Cu1 Tl5 Y1 (P4/mmm) (on the lattice of YCuIn5) was studied in HSEsol (remark: doubtful), where its density of electronic states g(E) within roughly 0.2 eV on either side of the Fermi level equals 0.393 states/eV per atom.
Within TM, Pd2 Tl3 (P-3m1) is found to have a density of electronic states g(E) within roughly 0.2 eV on either side of the Fermi level of 0.296 states/eV per atom.
Within r²SCAN, TaNbPd3 (Cmcm) (on the lattice of TaNbAu3) is found to have a density of electronic states g(E) within roughly 0.2 eV on either side of the Fermi level of 0.697 states/eV per atom.
ThCr2Si2-type LaCo2P2 (I4/mmm) was studied in MN15-L, where its density of electronic states g(E) within roughly 0.2 eV on either side of the Fermi level equals 0.453 states/eV per atom, its degree of spin polarisation around E_F equals 8.07 % and its largest atomic spin magnetic moment equals 1.019 μB. In the lab, it shows an ordered moment of 0.46 μB (single crystal, for Co, 2 K, spontaneous magnetisation per Co).
Within HSE, Co3 Ga1 Mg2 (R-3m) is found to have a density of electronic states g(E) within roughly 0.2 eV on either side of the Fermi level of 0.194 states/eV per atom, a degree of spin polarisation around E_F of 31.25 % and a largest atomic spin magnetic moment of 2.024 μB.
Within GGA-PBEsol, Pd1 Sb2 Zn1 (P-3m1) is found to have a density of electronic states g(E) within roughly 0.2 eV on either side of the Fermi level of 0.384 states/eV per atom, an average v_F of 6.781 10⁵ m/s, a polycrystalline shear modulus in the Voigt-Reuss-Hill approximation of 29.23 GPa, an aggregate Young's modulus Y (VRH) of 78.76 GPa, a single-crystal elastic constant C11 of 120.7 GPa and a single-crystal elastic constant C12 of 77.10 GPa.
Pt2 Se6 Ti1 (P-3m1) (at 8 GPa) was studied in r²SCAN+D3(BJ), where its density of electronic states g(E) within roughly 0.2 eV on either side of the Fermi level equals 0.247 states/eV per atom.
Within HSE12, Mg2 Rh3 Sc2 (R-3m) is found to have a density of electronic states g(E) within roughly 0.2 eV on either side of the Fermi level of 0.303 states/eV per atom.